{"formula": "LiIn3", "sg": "Pm-3m", "xc": "GGA-PBEsol", "electronic DOS in a window of about ±0.4 eV centered on the Fermi energy [states/eV per atom]": 0.379}
{"formula": "C6CrMo2NbW2", "sg": "Cm", "case": "(001) plane strained biaxially by -1.2%", "xc": "optB88-vdW", "electronic DOS in a window of about ±0.4 eV centered on the Fermi energy [states/eV per atom]": 0.361}
{"formula": "AsIn3Sb2", "sg": "P-3m1", "case": "-1.6% uniaxial strain parallel to [0001]", "xc": "OFR2", "electronic DOS in a window of about ±0.4 eV centered on the Fermi energy [states/eV per atom]": 0.537}
{"formula": "Mo3AlC2", "sg": "P63/mmc", "case": "on the lattice of Mo3GaC2", "xc": "SOGGA", "electronic DOS in a window of about ±0.4 eV centered on the Fermi energy [states/eV per atom]": 0.683}
{"formula": "Fe4CoNi15", "sg": "P4/mmm", "case": "at 3 GPa", "xc": "HSE06 hybrid DFT", "electronic DOS in a window of about ±0.4 eV centered on the Fermi energy [states/eV per atom]": 0.216, "spin polarization P close to the Fermi level [%]": -6.37, "largest single-site spin moment (m_max) [Bohr magnetons]": 3.534}
{"formula": "CdP2Sn", "sg": "Amm2", "xc": "mTASK", "electronic DOS in a window of about ±0.4 eV centered on the Fermi energy [states/eV per atom]": 0.070}
{"formula": "Al2Cu3Zn", "sg": "Imma", "xc": "r2SCAN meta-GGA", "electronic DOS in a window of about ±0.4 eV centered on the Fermi energy [states/eV per atom]": 0.175}
{"formula": "Au5Cr", "sg": "C2/m", "xc": "r2SCAN meta-GGA", "electronic DOS in a window of about ±0.4 eV centered on the Fermi energy [states/eV per atom]": 0.350, "largest single-site spin moment (m_max) [Bohr magnetons]": 3.933}
{"formula": "Nb2Re2S5Te3", "sg": "P3m1", "case": "-2% biaxial strain in the (0001) plane", "xc": "HSE06+D3(BJ)", "electronic DOS in a window of about ±0.4 eV centered on the Fermi energy [states/eV per atom]": 0.518}
{"formula": "GaGe2Ru3", "sg": "P6/mmm", "case": "P6/mmm chemical order, 60% hetero-pairs", "xc": "r2SCAN+SOC", "electronic DOS in a window of about ±0.4 eV centered on the Fermi energy [states/eV per atom]": 0.948}
{"formula": "As5CTa6", "sg": "Amm2", "xc": "GGA-PBEsol", "electronic DOS in a window of about ±0.4 eV centered on the Fermi energy [states/eV per atom]": 0.576}
{"formula": "USb2", "sg": "P4/nmm", "observed": "ordered moment 1.9 μB (single crystal, for U, elastic neutron scattering)", "xc": "PBEsol+SOC", "electronic DOS in a window of about ±0.4 eV centered on the Fermi energy [states/eV per atom]": 1.640, "largest single-site spin moment (m_max) [Bohr magnetons]": 1.412, "largest orbital moment magnitude on any atom [Bohr magnetons]": 2.453}
{"formula": "Cu2NbSn4Zr", "sg": "Cm", "case": "at a pressure of 16 GPa", "xc": "vdW-DF-C09", "electronic DOS in a window of about ±0.4 eV centered on the Fermi energy [states/eV per atom]": 0.300}
{"formula": "InNi8", "sg": "I4/mmm", "case": "spin polarisation off", "xc": "GGA-PBEsol", "electronic DOS in a window of about ±0.4 eV centered on the Fermi energy [states/eV per atom]": 1.996, "relative energy E_rel (FM-initialized state taken as zero) [meV per Ni atom]": 12.28}
{"formula": "Al6NiRu5", "sg": "Cmmm", "xc": "OFR2", "electronic DOS in a window of about ±0.4 eV centered on the Fermi energy [states/eV per atom]": 0.609}
{"formula": "HfP4Zr3", "sg": "P-3m1", "case": "[11-20]–[1-100] shear strain: +3.38%", "xc": "r2SCAN meta-GGA", "electronic DOS in a window of about ±0.4 eV centered on the Fermi energy [states/eV per atom]": 0.294, "total energy per atom referenced to zero strain [meV per atom]": 4.415, "τ [GPa]": 2.268}